DFT results

crystal & symmetry & case & theory & remark & theoretical minimum direct band gap [eV] & experiment \\
\hline
wolframite-type MgWO4 & P2/c & on the r2SCAN structure & HISS & - & 5.74 & band gap = 4.06 eV (wolframite, direct, optical absorption) \\
SrCu$_2$O$_2$ & I4$_1$/amd, #141 & - & BLYP & - & 1.84 & band gap = 3.3 eV \\
LiSrBO$_3$ & P2$_1$/c, #14 & - & r²SCANh & - & 6.29 & - \\
o-silicon phosphide & - & - & RPBE & it relaxed far from the starting structure & 1.93 & band gap = 1.71 eV \\
rock-salt strontium selenide & - & using the r2SCAN-rVV10 relaxed structure & G0W0@HSE06 & - & 4.82 & smallest direct gap = 4.47 eV (NaCl type, single crystal, 2 K, direct gap at X point) \\
sodium lutetium sulfide & R$\bar{3}$m, #166 & r2SCAN-optimized structure & G0W0@PBE & - & 4.77 & - \\
zinc-blende silver(I) iodide & - & - & B3LYP & - & 2.75 & band gap = 2.91 eV (γ (zincblende), liquid-helium temperature where available) \\
delta-caesium lead iodide & - & using the r2SCAN-rVV10 relaxed structure & TASK & - & 3.80 & - \\
fluorite europium difluoride & - & - & RPBE & - & 0.14 & - \\
Ba$_2$B$_{10}$O$_{17}$ & P$\bar{1}$, #2 & - & DFT-HSE06 & it relaxed far from the starting structure & 7.58 & - \\
Ga2Sn2S5 & Pna21 & on the r2SCAN structure & G0W0@PBE & - & 2.55 & - \\
pyrite-type ruthenium disulphide & - & - & DFT-PBEsol & - & 0.76 & smallest direct gap = 1.85 eV \\
mercury indium selenide & I$\bar{4}$, #82 & using the r2SCAN-rVV10 relaxed structure & G0W0@PBE & - & 1.41 & band gap = 1.58 eV (experimental column of Table 2) \\
RbAg$_2$SbS$_4$ & P3$_2$21, #154 & - & r²SCAN0 & - & 2.95 & - \\
olivine-type Cd2GeO4 & Pnma & - & r²SCANh & - & 2.63 & - \\
BaAg$_2$SnS$_4$ & I222, #23 & r2SCAN-optimized structure & CAM-B3LYP & - & 4.62 & - \\
bowieite (rhodium sesquisulfide) & - & - & optB88-vdW & - & 0.20 & band gap = 0.8 eV (300 K, thermal activation) \\
ZnAs2 & P21/c & on the r2SCAN structure & PBE0 & - & 1.52 & band gap = 1.05 eV (monoclinic, exciton optical spectroscopy) \\
chalcopyrite copper indium telluride & - & - & r²SCAN+D4 & - & 0.47 & band gap = 1.06 eV \\
A-type Pr2O3 & P-3m1 & on the r2SCAN structure & G0W0@HSE06 & 4f levels left out & 6.48 & - \\
skutterudite rhodium triantimonide & - & - & r²SCANh & - & 0.28 & - \\
orthorhombic silver niobium oxide & Pbcm, #57 & r2SCAN-optimized structure & G0W0@HSE06 & - & 3.70 & band gap = 2.8 eV (polycrystal, UV-vis absorption) \\
CaZnOS & P63mc & on the r2SCAN structure & r²SCANh & - & 4.07 & band gap = 4.27 eV (powder, diffuse reflectance) \\
CsInCl$_3$ & I4/m, #87 & - & revPBE+D3 & - & 2.11 & optical gap = 3.0 eV (charge-ordered distorted double perovskite, 300 K, optical absorbance) \\